Calculated properties

Task: estimate the GGA-PBEsol result for Na2SnTeO6 (R3, #146).
Answer: volume 13.2 Å³ per atom
Experimentally, Na2SnTeO6 (P21/c) has a volume of 11.35 Å³/atom (diffraction).

Q: What does r2SCAN+SOC give for BaPtTe (I41md, #109)?
A: The volume is 29.1 Å³ per atom.

Q: What does r2SCAN-L give for BaSr2SnC (P4/mmm)?
A: The volume is 31.7 Å³ per atom.

Task: estimate the rev-vdW-DF2 result for NbZr2TiN4 (Pmm2).
Answer: volume 11.0 Å³ per atom